Calculated properties

t-zirconia, -1% biaxial strain in the (100) plane
functional: DFT-PBEsol
theoretical band gap Eg: 3.9 eV
measured: unstrained ZrO2 (tetragonal, P42/nmc): band gap 5.8 eV

LaCu2GeSi (space group #107)
functional: DFT-PBEsol
remark: without LO-TO splitting
highest Γ-point phonon frequency: 324 cm⁻¹

SrTeF6 (space group C2/m)
functional: DFT-PBEsol
lowest optical-branch frequency at the BZ center (negative for an imaginary mode): 15.32 cm⁻¹
relative permittivity εr (electronic contribution, averaged over directions): 2.144
directionally averaged long-wavelength refractive index: 1.464

In2Al2AsSb3 (space group R3m), on the lattice of In2Al2PSb3
functional: optB86b-vdW
electronic DOS in a window of about ±0.2 eV centered on the Fermi energy: 0.037 states/eV per atom

ordered MgS0.5Te0.5 (space group #31), at 1.5 GPa
functional: DFT (r2SCAN)
theoretical min. direct gap: 2.573 eV

Mg2Zr2Cd (space group #139), on the lattice of Mg2Zr2Zn
functional: DFT-PBEsol
remark: without LO-TO splitting
highest Γ-point phonon frequency: 296 cm⁻¹

MgCd4SSe4 (space group #160)
functional: DFT (r2SCAN)
directionally averaged hole effective mass (harmonic mean): 0.349 m_0

ordered In0.8Al0.2As (space group #82)
functional: DD-r2SCANH
theoretical band gap Eg: 0.9 eV

LaTiNi2Ge2 (space group #164)
functional: HSEsol+SOC
volume: 17 Å³/atom

CsY2TlSe4 (space group P-6m2), -1% uniaxial strain along [0001]
functional: M06-SX
theoretical band gap Eg: 2.4 eV

CdCu2Zn2Se5 (space group #160)
functional: DFT (r2SCAN)
lowest optical-branch frequency at the BZ center (negative for an imaginary mode): 27.52 cm⁻¹

cobalt disilicide (space group #140)
functional: DFT-PBEsol
formation energy from the elements: -0.5 eV/atom
measured: CoSi2 (Fm-3m): formation enthalpy -24.6 kcal/mol (298 K)

MgSe2 (space group R-3m)
functional: hybrid DFT (HSE06)
remark: without LO-TO splitting
highest Γ-point phonon frequency: 298 cm⁻¹

Ba2GaTaO6 (space group P4/mmm)
functional: DFT (r2SCAN)
remark: doubtful
electron effective mass m*: 0.45 m_0

Ag2HfCl2Br4 (space group #12)
functional: DFT-PBEsol
directionally averaged hole effective mass (harmonic mean): 1.599 m_0

TaRuNiCu (space group #47)
functional: HISS
lowest optical-branch frequency at the BZ center (negative for an imaginary mode): 127.5 cm⁻¹

MgZnGa4O8 (space group R3m)
functional: PET-MAD-S 1.6 (machine-learned potential)
volume: 10 Å³/atom

La3RuZn2 (space group P4/mmm), -2.4% biaxial strain in the (001) plane, other dimensions held
functional: DFT-PBEsol
remark: without LO-TO splitting
highest Γ-point phonon frequency: 144 cm⁻¹

Mg2Cd3Se2Te3 (space group #44), at 8 GPa
functional: DFT (r2SCAN)
volume: 28 Å³/atom

CoCu5 (space group #123), +2.25% uniaxial strain along [001]
functional: DFT (r2SCAN)
cell parameter a: 2.470 Å
unit-cell parameter c: 11.26 Å
volumetric mass density: 9.108 g cm⁻³
average nearest-neighbor distance ⟨dNN⟩: 2.470 Å
shortest Co–neighbor distance in the first coordination shell: 2.470 Å
distance from cobalt to the furthest atom in its first coordination sphere: 2.570 Å

Ca2AgPtIn4 (space group #38)
functional: SG4
theoretical band gap Eg: 0.0 eV

Cd3STe2 (space group #44), -2% biaxial strain in the (001) plane
functional: PET-OMAD-S+D3(BJ) (machine-learned potential)
strain energy: 3.161 meV atom⁻¹
average in-plane stress (tensile positive): -0.847 GPa

2H-molybdenum ditelluride, -1.5% uniaxial strain along [1-100]
functional: rVV10
lowest optical-branch frequency at the BZ center (negative for an imaginary mode): 22.66 cm⁻¹
lattice thermal conductivity (κxx + κyy + κzz)/3 at 300 K: 14.51 W/m·K
basal-plane (⊥ c) lattice thermal conductivity at T = 300 K: 20.58 W/m·K
c-axis lattice thermal conductivity at 300 K: 2.359 W/m·K
Tr(κL)/3 at 300 K with zero isotopic mass variance: 15.40 W/m·K
measured: unstrained MoTe2 (P63/mmc): thermal conductivity 2.5 W/(m K) (single crystal, along c, 300 K, TDTR), thermal conductivity 19 W/(m K) (single crystal, in the basal plane, 300 K, beam-offset TDTR)

YAlSe3 (space group #156)
functional: r2SCAN+D3(BJ)
volume: 27 Å³/atom

HfPdAuGa (space group #216)
functional: DFT (LDA)
volume: 16 Å³/atom

half-Heusler MgPtSb
functional: hybrid DFT (HSE06)
remark: without LO-TO splitting
highest Γ-point phonon frequency: 242 cm⁻¹

CdZn2S2Se (space group #21), +1% biaxial strain in the (001) plane
functional: AM05
theoretical band gap Eg: 0.7 eV

Cu2PS4 (space group I-42m)
functional: SevenNet-l3i5 (machine-learned potential)
lowest optical-branch frequency at the BZ center (negative for an imaginary mode): 68.73 cm⁻¹

LiNiH3 (space group #221)
functional: r2SCAN+rVV10
electronic DOS in a window of about ±0.2 eV centered on the Fermi energy: 0.139 states/eV per atom

Ca3Cd2Al (space group P4/mmm)
functional: PET-MAD-S 1.6 (machine-learned potential)
remark: without LO-TO splitting
highest Γ-point phonon frequency: 212 cm⁻¹

Cs2ZnGeCl6 (space group #225)
functional: r2SCAN+SOC
remark: doubtful: the cell's symmetry or starting geometry may have kept it from a lower structure
theoretical min. direct gap: 2.972 eV

V4PtZn (space group P4/mmm)
functional: hybrid DFT (HSE06)
formation energy from the elements: -0.2 eV/atom